HSE06 gives Cs3RbSe2 (cesium rubidium selenide) (#115) a computed electronic band gap of 2.56 eV. HSE06 predicts that Pb2Sb2O7 (Naples yellow) (#12) (using the Ca2Sb2O7 cell parameters) has a computed electronic band gap of 2.37 eV. r2SCAN+rVV10 predicts that La2FeAlO6 (lanthanum iron aluminum oxide) (#87) (remark: not the ground state) has a computed electronic band gap of 1.50 eV. r2SCAN+SOC predicts that Au2SiSb (#166) (using the Au2GeSb cell parameters) has a computed electronic band gap of 0.00 eV. DD-r2SCANH gives TlIn4Br5 (thallium indium bromide) (#71) a computed electronic band gap of 1.89 eV. HISS predicts that WPtMo2S8 (P-6m2) has a computed electronic band gap of 0.00 eV. HISS gives ZrTa2C2Si (#107) a computed electronic band gap of 0.00 eV. HSE12s+SOC predicts that Ru2Ni2Sr2Si3Ge (#5) (-1.5% biaxial strain parallel to (001)) has a computed electronic band gap of 0.00 eV. WC predicts that ZnMgS2 (zinc magnesium sulfide) (#123) has a computed electronic band gap of 0.00 eV. HSE06 gives Ag4Pd4Ge (I4/mmm) a computed electronic band gap of 0.00 eV. DD-RSH-CAM gives Na5PS (#123) a computed electronic band gap of 1.52 eV. PBEsol gives Ba3SrTa2O9 (barium strontium tantalum oxide) (#164) (-2% biaxial strain parallel to (0001)) a computed electronic band gap of 3.46 eV. rMS-RPBEl gives Pd2InF8 (palladium indium fluoride) (#12) a computed electronic band gap of 0.00 eV. HSE06 gives SrLaPSe (R3m) a computed electronic band gap of 1.61 eV. GW (G0W0@HSE06) predicts that NaAlPb2O6 (sodium aluminum lead oxide) (#146) has a computed electronic band gap of 2.17 eV. In the lab, unstrained RuSi (P213) shows a band gap of 0.26 eV (electrical transport). PBEsol+DMFT gives RuSi (Pnma) (on the lattice of PtSi) a computed electronic band gap of 0.00 eV. TM gives Zr4CN (#65) (-1% biaxial strain parallel to (010)) a computed electronic band gap of 0.00 eV. PBEsol predicts that SnSi3O8 (#12) (using the GeSi3O8 cell parameters) has a computed electronic band gap of 4.37 eV. HSE06 predicts that BeZn4SSe4 (R3m) has a computed electronic band gap of 2.72 eV. WC gives HfZrCo2As2 (hafnium zirconium cobalt arsenide) (#115) a computed electronic band gap of 1.24 eV. r²SCAN gives Ti6In2O (titanium indium oxide) (#123) a computed electronic band gap of 0.00 eV. DSH gives Rb2SrCd2O4 (C2/m) (on the lattice of Rb2BaCd2O4) a computed electronic band gap of 3.94 eV. LDA predicts that intermetallic ZrCu2Ga (#225) (-2.25% axial strain in the [111] direction) has a computed electronic band gap of 0.00 eV. TASK predicts that Al3GaP3As (#25) has a computed electronic band gap of 2.30 eV. evGW@r2SCAN gives AlAsO4 (aluminium arsenate) (#63) (using the AlPO4 cell parameters) a computed electronic band gap of 7.39 eV. r²SCAN gives intermetallic CrMo4 (#166) a computed electronic band gap of 0.00 eV. r2SCAN+SOC gives Cd3PbSe4 (Pmmm) a computed electronic band gap of 0.00 eV. HSE06 gives TaCr2 (Fd-3m) (+2.25% biaxial strain in the (111) plane, other dimensions held) a computed electronic band gap of 0.00 eV. HSE06 predicts that ZrTi4S5Se5 (#156) has a computed electronic band gap of 0.00 eV. HSE06 gives intermetallic Sc2CuPd (#225) (using the Sc2PtPd cell parameters) a computed electronic band gap of 0.00 eV. DD-RSH-CAM gives Mg4O3F2 (#12) a computed electronic band gap of 9.05 eV. As measured, unstrained CuSrO2 (phase not stated) has an optical gap of 1.8 eV. LDA predicts that infinite-layer CuSrO2 (#123) (ε_biax = +1.6% in the (001) plane, all other strains zero) has a computed electronic band gap of 0.00 eV.